Al1 B1 Mn1 in C2/m, +1.2% isotropic strain within the (001) plane by PET-OMat-S (machine-learned potential) => elastic strain energy 2.443 meV per atom, mean biaxial stress (tension positive) 3.121 GPa
Ag2ScAlO4 in P2/m by GGA-PBEsol => calculated bandgap 1.73 eV
Ag1 Ba2 Co1 N1 in P4/mmm by MACE-MPA-0 (machine-learned potential) => modulus of rigidity (Hill average) 17.24 GPa, Young's modulus E in the Hill approximation 45.54 GPa, second-order elastic constant C11 64.95 GPa, second-order elastic constant C12 16.55 GPa, second-order elastic constant C13 22.56 GPa, second-order elastic constant C33 161.0 GPa
Al3 As5 B1 Ga1 in R3m, R3m ordering, 7% unlike pairs by GFN1-xTB (tight binding) (remark: doubtful: it includes the strain energy of another functional's geometry) => energy per atom referenced to the R3m-ordered phase with 14% unlike pairs -2.019 meV per atom
Mg2LaSbO6 in R3 by GGA-PBEsol => bulk elastic modulus 121 GPa
As2 La1 Mg2 in P-3m1, +1.5% isotropic strain within the (0001) plane by r²SCAN => length of lattice vector a 4.436 Å, lattice constant c 7.182 Å, mass density 4.577 g cm⁻³, mean NN distance 2.769 Å, shortest La–neighbor distance in the first coordination shell 3.170 Å, longest center-to-vertex distance in the La coordination polyhedron 3.170 Å
LiLaS2 in R-3m by GGA-PBEsol => lowest optical-branch frequency at the BZ center (negative for an imaginary mode) 130.5 cm-1
Co1 Cu1 Rh4 Ru2 in C222 by MACE-MPA-0 (machine-learned potential) => lowest optical-branch frequency at the BZ center (negative for an imaginary mode) 97.72 cm-1
Ba1 O5 Sr1 Y2 in P-1, P-1 ordering, 0% unlike pairs by HSE => calculated bandgap 4.63 eV
CmO2 in Fm-3m by rMS-RPBEl (remark: doubtful) => electronic density of states near the Fermi level (within about 0.2 eV) 0.677 states/eV per atom, avg. Fermi velocity v_F 1.938 10⁵ m/s, DOS spin polarization near E_F 100 %
Ba1 O8 V3 in C2/m, in the unit cell of CaV3O8 by r²SCAN => mean NN distance 1.776 Å, average distance from the Ba site to its 6 nearest neighbors 2.573 Å
Mg3HgSSe3 in Pm by HSE => mass density 4.314 g cm⁻³, mean NN distance 2.528 Å, length of lattice vector a 6.829 Å, unit-cell edge length b 4.213 Å, lattice constant c 7.258 Å, β (conventional cell) 90.01 deg
S1 Ti3 in P6_322, in the unit cell of Zr3S by SevenNet-0 (machine-learned potential) (remark: doubtful: it relaxed to a cell whose proportions differ from the given one's by over 8%) => second-order elastic constant C44 21.26 GPa, ν (Hill average) 0.250, polycrystalline longitudinal sound velocity 3.914 km s⁻¹, transverse wave speed c_T in a polycrystalline solid 2.259 km s⁻¹, θ_D^el 266.4 K
Co1 Cu4 Ta1 in F-43m by MACE-MPA-0 (machine-learned potential) => bulk elastic modulus 194 GPa
Al2 Li2 S3 Se1 in P1, P1 ordering, 58% unlike pairs by PET-OMAD-S (machine-learned potential) => atomic volume 20.1 Å3/atom
Cr2Rh2C in R-3m by r²SCAN => heat of formation 0.00 eV per atom
Ca2 O3 S3 V2 in Fmm2 by DFT-LDA (remark: not the ground state) => electronic density of states near the Fermi level (within about 0.2 eV) 0.488 states/eV per atom, DOS spin polarization near E_F 50.63 %, highest spin magnetic moment among all atomic sites 0.737 μB
Ag1 Cs1 F4 in P4/mmm by SCAN => heat of formation -1.91 eV per atom
hcp Al in P6_3/mmc, +1.8% shear deformation between [0001] and [11-20] by LAK (remark: doubtful: the k-mesh, or the interpolation on it, may be too coarse) => elastic strain energy 0.737 meV per atom, shear stress 0.658 GPa
orthorhombic SiSe2 in Ibam, -1.5% biaxial strain in the (001) plane by MACE-MPA-0+D3(BJ) (machine-learned potential) => atomic volume 27.8 Å3/atom [measured: unstrained SiSe2 (Ibam): volume = 28.28 Å³/atom (diffraction)]
C1 Fe1 Ga1 Zr2 in P4/mmm by r²SCAN (remark: not the ground state) => electronic density of states near the Fermi level (within about 0.2 eV) 0.387 states/eV per atom, DOS spin polarization near E_F 12.48 %, highest spin magnetic moment among all atomic sites 2.392 μB
MnAu5 in Pmmn, no spin by GGA-PBEsol (remark: doubtful: it relaxed to a cell whose proportions differ from the given one's by over 8%) => spectral reflectance at 589 nm 69.59 %, n at 589 nm 2.738, absorption index k at 589 nm 4.695, n at 193 nm 1.465, absorption index k at 193 nm 1.602
A15 Nb3Ge in Pm-3n, -1.5% isotropic strain within the (111) plane by HSE => calculated bandgap 0.00 eV [measured: unstrained Nb3Ge (A15, Pm-3n): band gap = 0 eV (a metal, no gap)]
C6H8Cl4Hg2N2 in P-1 by optB88-vdW => electron effective mass 2.09 mₑ
A15 Mo3Pt, +2% isotropic strain within the (001) plane by GGA-PBEsol => calculated bandgap 0.00 eV [measured: unstrained Mo3Pt (A15, Pm-3n): band gap = 0 eV (a metal, no gap)]
Sn4 Ti7 in R-3m by HSE => electronic density of states near the Fermi level (within about 0.4 eV) 0.633 states/eV per atom
Bi4 S7 Sn1 in Cm, uniaxially strained by -4.5% along [100], zero transverse strain by WC => electron effective mass 0.23 mₑ
Ba1 F1 La1 Se2 in P4/nmm by r²SCAN => hole effective mass (harmonic mean over directions) 1.274 mₑ
TaNb3S8 in Imm2, at 4.5 GPa by r²SCAN+D3(BJ) => electronic density of states near the Fermi level (within about 0.4 eV) 0.644 states/eV per atom
Au7 Pt1 Ti1 in Imm2 by r²SCAN => heat of formation -0.14 eV per atom
C10H8Cl2CuI2N2 in P-1, ε_[100] = +1%, uniaxial by r²SCAN-L => magnetic moment 0.04 μ_B/atom
Sc2AsS in R-3m by MACE-MPA-0 (machine-learned potential) => bulk elastic modulus 85 GPa